DFT results

DFT (r2SCAN) run on Ni6CrSb (space group P4/mmm) finished: lattice constant a = 3.626 Å, lattice constant c = 7.175 Å, density = 9.258 g/cm³, mean distance to the nearest neighbour = 2.510 Å
DFT (r2SCAN) run on Zn4S2SeTe (space group P3m1), -2% uniaxial strain along [0001] finished: lattice constant a = 4.004 Å, lattice constant c = 25.66 Å, density = 4.962 g/cm³, mean distance to the nearest neighbour = 2.383 Å, shortest distance from S to its first shell of neighbours = 2.303 Å, longest distance from S to its first shell of neighbours = 2.401 Å
DFT (r2SCAN) run on MoAlO2 (space group R-3m), at 16 GPa finished: lattice constant a = 2.716 Å, lattice constant c = 19.34 Å, density = 6.245 g/cm³, mean distance to the nearest neighbour = 1.907 Å, shortest distance from Al to its first shell of neighbours = 1.847 Å, longest distance from Al to its first shell of neighbours = 1.847 Å
DFT (r2SCAN) run on AlCo5IrMo (space group Amm2), -1.5% biaxial strain in the (100) plane finished: lattice constant a = 4.142 Å, lattice constant b = 5.027 Å, lattice constant c = 8.755 Å, density = 11.11 g/cm³, mean distance to the nearest neighbour = 2.445 Å, shortest distance from Mo to its first shell of neighbours = 2.428 Å
DFT (PBEsol) run on SnLa (space group Pm-3m) finished: lattice constant a = 3.902 Å, density = 7.198 g/cm³, mean distance to the nearest neighbour = 3.380 Å
DFT (r2SCAN) run on Al8NiTa2Ti (space group Pmm2) finished: lattice constant a = 3.916 Å, lattice constant b = 3.918 Å, lattice constant c = 11.86 Å, density = 6.247 g/cm³, mean distance to the nearest neighbour = 2.668 Å
DFT (r2SCAN) run on Mo2W2PdPt7 (space group Pmm2), +0.75% biaxial strain in the (001) plane finished: lattice constant a = 2.786 Å, lattice constant b = 3.992 Å, lattice constant c = 16.51 Å, density = 18.38 g/cm³, mean distance to the nearest neighbour = 2.726 Å, shortest distance from Pt to its first shell of neighbours = 2.696 Å
DFT (PBEsol) run on Ga4Co2Sc (space group I4/mmm), at 8 GPa finished: lattice constant a = 6.092 Å, lattice constant c = 4.962 Å, density = 7.967 g/cm³, mean distance to the nearest neighbour = 2.476 Å, mean distance from the Co site to its 10 nearest neighbours = 2.513 Å
DFT (PBEsol) run on Co6MnTi (space group P4/mmm), +0.5% biaxial strain in the (001) plane finished: lattice constant a = 3.484 Å, lattice constant c = 6.954 Å, density = 8.980 g/cm³, mean distance to the nearest neighbour = 2.418 Å, shortest distance from Co to its first shell of neighbours = 2.403 Å, longest distance from Co to its first shell of neighbours = 2.520 Å
DFT (r2SCAN) run on Ge4Si5C3 (space group Pm), at 4 GPa finished: lattice constant a = 6.120 Å, lattice constant b = 3.529 Å, lattice constant c = 8.606 Å, density = 4.172 g/cm³, mean distance to the nearest neighbour = 2.028 Å, shortest distance from C to its first shell of neighbours = 1.894 Å
DFT (r2SCAN) run on Ga2CuInO4 (space group P-6m2) finished: lattice constant a = 2.986 Å, lattice constant c = 12.28 Å, density = 6.690 g/cm³, mean distance to the nearest neighbour = 1.977 Å
HSE06+D3 run on rhombohedral arsenic tritelluride, +2.25% biaxial strain in the (0001) plane finished: lattice constant a = 4.114 Å, lattice constant c = 28.51 Å, density = 6.350 g/cm³, mean distance to the nearest neighbour = 2.859 Å, shortest distance from Te to its first shell of neighbours = 2.829 Å, longest distance from Te to its first shell of neighbours = 2.978 Å; vs experiment: unstrained As2Te3 (R-3m): a = 4.047, c = 29.492 Å (300 K, powder diffraction); unstrained As2Te3 (monoclinic, C2/m): density = 6.25 g/cm³